Within GGA-PBE, Au2Ti(100) surface in #139 (8.5 Å thick layer) is found to have a net spin moment of 0.2 Bohr magnetons per atom.
Within GGA-PBEsol, Cu4Co(100) surface in #12 (11.0 Å thick layer) is found to have a net spin moment of 0.3 Bohr magnetons per atom.
Within GGA-PBE, CeSi in #62 is found to have a net spin moment of 0.4 Bohr magnetons per atom. As measured, it has a saturation moment per atom of 0.875 μB (orthorhombic FeB-type, single crystal).
Ni3Fe4(110) surface in #12 (11.8 Å thick layer) was studied in RPBE, where its net spin moment equals 1.8 Bohr magnetons per atom.